We ran r²SCAN on CdPPt5 (P4/mmm) and found that its formation energy per atom is -0.41 eV per atom.
When As3CuHf2 (P-4m2) is calculated with WC (remark: doubtful: it includes the strain energy of another functional's geometry), the formation energy per atom is -0.68 eV per atom.
We ran HSE06 on In3BP3Sb (P3m1) and found that its formation energy per atom is 0.16 eV per atom.
When Cu2Lu (Fd-3m) (on the lattice of LuIr2) is calculated with HSE06, the calculated band gap is 0.00 eV. Measurements on unstrained Cu2Lu (Imma) find a band gap of 0 eV (a metal, no gap).
When ordered SbSi0.75Ge0.25S (I-42m) is calculated with TM (remark: doubtful: it includes the strain energy of another functional's geometry), the formation energy per atom is 0.09 eV per atom.
When ordered Cd0.25Zn0.75O (P3m1) is calculated with HISS+SOC, the calculated Eg^dir is 2.469 eV. Measurements on Cd0.25Zn0.75O (alloy, P63mc) find a band gap of 2.46 eV (film, near-band-edge luminescence).
We ran MACE-MPA-0 (machine-learned potential) on Cd2Hg3SSe4 (R3m) and found that its G_Hill is 12.65 GPa, its E_Hill is 34.35 GPa, its elastic constant C11 is 62.35 GPa, its elastic constant C12 is 31.56 GPa, its elastic constant C13 is 27.23 GPa and its elastic constant C33 is 66.01 GPa.
When ordered Mg0.5Zn0.5Se0.25Te0.75 (P-4m2) is calculated with r2SCAN+rVV10, the formation energy per atom is -0.81 eV per atom.
We ran MACE-MPA-0 (machine-learned potential) on Sc3Pd2Ni (P4/mmm) (-2% uniaxial strain along [110]) and found that its energy relative to the unstrained structure is 2.275 meV/atom and its uniaxial stress σ (positive in tension) is -2.066 GPa.
When RuPtAl2 (P4/mmm) is calculated with optPBE-vdW (remark: without LO-TO splitting), the ω_max(Γ) is 318 cm⁻¹.
When ordered Ga0.5Al0.5N (P4/nmm) (+3% shear strain between [110] and [001]) is calculated with PET-MAD-S 1.6 (machine-learned potential), the Tr(κL)/3 at 300 K is 13.50 W m⁻¹ K⁻¹, the κL (⊥ c, 300 K) is 14.85 W m⁻¹ K⁻¹, the c-axis κ_lat at 300 K is 10.81 W m⁻¹ K⁻¹ and the κl,avg (300 K, no isotope scattering) is 13.57 W m⁻¹ K⁻¹.
When NbN (I41md) (+2.4% biaxial strain in the (001) plane) is calculated with PBEsol (remark: without LO-TO splitting), the ω_max(Γ) is 573 cm⁻¹.
When A15 IrMo3 is calculated with PBEsol, the mean density of states in a window of roughly ±0.2 eV centred on EF is 1.107 states/eV per atom.
We ran r²SCAN on Ag2CaGe2 (I4/mmm) (-1% uniaxial strain along [110]) and found that its mean density of states in a window of roughly ±0.2 eV centred on EF is 0.285 states/eV per atom, its energy relative to the unstrained structure is 0.420 meV/atom and its uniaxial stress σ (positive in tension) is -0.716 GPa.
When KLu2NbO6 (C2/m) is calculated with r²SCAN, the V/N is 13.4 Å^3/atom.
We ran PET-MAD-S 1.6 (machine-learned potential) on AsBiIn3P (Imm2) and found that its G_Hill is 23.28 GPa, its E_Hill is 60.55 GPa, its νH is 0.301, its polycrystalline longitudinal sound velocity is 3.691 km/s, its vt (polycrystal) is 1.971 km/s and its Debye temperature from elastic wave velocities is 209.9 K.